Calculated properties

[HSE06] Ba2HN [R3m, no. 160], O(N), 1 out of 7 (remark: doubtful): net spin magnetization integrated over the cell = 0.250 Bohr magnetons, maximum local spin moment = 0.004 Bohr magnetons
[PBEsol+SOC] CeGeTi [P4/nmm, no. 129]: calculated energy band gap = 0.00 eV; vs experiment: band gap = 0 eV (a metal, no gap)
[HSE06+D3] BiSb5SeTe8 [Cm], sheet, 1 layer: calculated direct gap E_g,dir = 1.198 eV
[TM] MgGa2SnN4 [I-42m], In substituting for Sn, 1 in 4 (remark: doubtful): net spin magnetization integrated over the cell = 0.377 Bohr magnetons, maximum local spin moment = 0.071 Bohr magnetons
[PBEsol] Mg3O8V2 [Cmce, no. 64], Te(Mg) (site 2 of 2), 1 out of 6: lattice parameter a = 6.142 angstrom, unit cell dimension b = 11.65 angstrom, lattice parameter c = 8.381 angstrom, mean distance between the dopant and its 6 nearest neighbours = 2.197 angstrom, relative change in volume per atom = 4.650 %
[r2SCAN+D3(BJ)] Ag5Pd4 [I4/mmm, no. 139]: heat of formation = -0.07 eV/atom
[PBE0@PBE] sphalerite-type CdSe: calculated direct gap E_g,dir = 2.072 eV; vs experiment: band gap = 1.7 eV (zincblende, 300 K)
[r2SCAN+rVV10] Mn2S6Ti, neutral Vac(Mn) in a sheet, 27-atom simulation cell, with respect to the elemental phases (remark: doubtful: it includes the strain energy of another functional's geometry): defect formation energy = 4.65 eV